Q: What does r²SCAN give for tetragonal Ba₂Cu in I4/mmm, #139 (on the lattice of Ba2Ag)?
A: The density of states within about 0.2 eV of the Fermi level is 0.948 states/eV per atom and the mean Fermi velocity is 3.775 10⁵ m/s.

Task: estimate the SOGGA result for tetragonal HfW₅Ga₂ in P-4m2, #115 (remark: doubtful).
Answer: density of states within about 0.2 eV of the Fermi level 0.418 states/eV per atom

Task: estimate the rVV10 result for trigonal TaPt₂SSe₅ in P3m1, #156 (+0.8% biaxial strain in the (0001) plane).
Answer: density of states within about 0.2 eV of the Fermi level 0.316 states/eV per atom, energy relative to the unstrained cell 1.349 meV/atom and mean in-plane stress, positive in tension 1.142 GPa

Task: estimate the MS2 result for tetragonal ZrTiAu in I4mm, #107 (on the lattice of ZrTiPd).
Answer: density of states within about 0.2 eV of the Fermi level 0.505 states/eV per atom and mean Fermi velocity 3.615 10⁵ m/s

Q: What does OFR2 give for ZrAl3-type Pd₃In (-1% biaxial strain in the (100) plane) (remark: doubtful: the average over energy may be far from the value at the Fermi level itself, and can even change the other way)?
A: The density of states within about 0.2 eV of the Fermi level is 0.429 states/eV per atom.

Q: What does r²SCAN give for rhombohedral Hf₂WAl₃ in R-3m, #166 (+3% uniaxial strain along [0001])?
A: The density of states within about 0.2 eV of the Fermi level is 0.579 states/eV per atom, the energy relative to the unstrained cell is 11.11 meV/atom and the uniaxial stress, positive in tension is 6.849 GPa.

Q: What does LDA (VWN) give for gamma′-Ni₃Al in Pm-3m, #221?
A: The density of states within about 0.2 eV of the Fermi level is 1.149 states/eV per atom, the mean Fermi velocity is 2.124 10⁵ m/s, the spin polarisation near the Fermi level is -12.38 % and the largest spin moment on one atom is 0.113 μB.
When it is measured, the ordered moment is 0.075 μB (cubic Cu3Au type (L1_2), for Ni, magnetisation).

Task: estimate the GGA-PBEsol result for rutile-type IrO₂ (+3.38% shear strain between [100] and [001]).
Answer: density of states within about 0.2 eV of the Fermi level 0.477 states/eV per atom, energy relative to the unstrained cell 4.203 meV/atom and shear stress 3.795 GPa